* NaLi3PbO4 (space group P-1): LDA electron effective mass m* 0.36 m₀
* Ti (space group P6/mmm), (0001) surface, 7.5 Å film: PBEsol electronic DOS in a window of about ±0.2 eV centered on the Fermi energy 1.538 states/eV per atom
* Mg2CdZnO4 (space group Pmm2): PBE (remark: doubtful: it includes the strain energy of another functional's geometry) mixing energy relative to Mg3ZnO4 and Cd3ZnO4 in the Pmmm structure 51.17 meV atom⁻¹
* Sn2SSe (space group Amm2), sheet, 1 layer: LDA energy of cleavage 0.43 J m-2
* Au2PTe3I2 (space group Pm), selenium dopant on a tellurium site (site 3 of 3), -1% biaxial strain in the (001) plane (indexed on the ordered cell), 8.33% Se doping: PBE unit-cell parameter a 4.537 Å, cell length b 4.027 Å, c 13.20 Å, average distance from the impurity site to the 3 nearest atoms 2.580 Å, per-atom volume change ΔV/V0 -0.828 %
* BN (space group I-4m2), neutral boron antisite on the nitrogen site, in-plane strain: -2% biaxial, plane: (001), cell size: 32 atoms, μ_N at the N-rich limit: PET-OMat-S (machine-learned potential) formation energy 10.48 eV
* CdCl2 (space group P-4m2), two-dimensional (2D) nanosheet, 2-layer: r2SCAN+D3(BJ) ionization energy 8.25 eV
* Lu4SO5 (space group C2): r²SCAN (remark: doubtful) orientationally averaged effective hole mass (harmonic average) 1.511 m₀
* milotaite (PdSbSe), (001) surface plane, film thickness 6.3 Å: r2SCAN+rVV10 EA 4.83 eV
* InAl2P3 (space group P3m1), (11-20) surface, 7.9 Å film: PBEsol ionization energy 5.60 eV
* tetragonal WSi2 (space group I4/mmm): PBE unit-cell parameter a 3.229 Å, c 7.868 Å, ρ 9.714 g/cm^3, average nearest-neighbour interatomic distance 2.613 Å, shortest nearest-neighbor distance 2.605 Å [observed: a = 3.211 Å (tetragonal), density = 9.88 g/cm³ (tetragonal MoSi2 type)]
* tetragonal zircon BiVO4: LDA+U volume 14.2 Å^3/atom [observed: volume = 14.63 Å³/atom (diffraction)]